Cd3Sb2O8 (P-1) was studied in r²SCAN, where its cell volume per atom equals 13.0 Å³/atom.

Ga (Cmmm) was studied in r²SCAN, where its cell volume per atom equals 18.0 Å³/atom. Measurements on Ga (Cmcm) find a volume of 18.68 Å³/atom (257 K, diffraction).

YScTe6 (Pmmn, #59) was studied in r2SCAN+rVV10, where its cell volume per atom equals 29.1 Å³/atom.

Ba2CaFeMo2O9 (Pc) was studied in r²SCAN, where its cell volume per atom equals 12.9 Å³/atom.

Tc5Si3 (I4/mcm, #140) was studied in PBEsol, where its cell volume per atom equals 13.2 Å³/atom.

Pd2Se3 (Pmmn, #59) was studied in r2SCAN+rVV10, where its cell volume per atom equals 23.7 Å³/atom.

marcasite LiO2 was studied in r²SCAN, where its cell volume per atom equals 8.9 Å³/atom. In experiments on LiO2 (Pnnm), the volume is 9.61 Å³/atom (diffraction).

Within r2SCAN+rVV10, Mg2PbBi2 (P-3m1, #164) is found to have a cell volume per atom of 30.7 Å³/atom.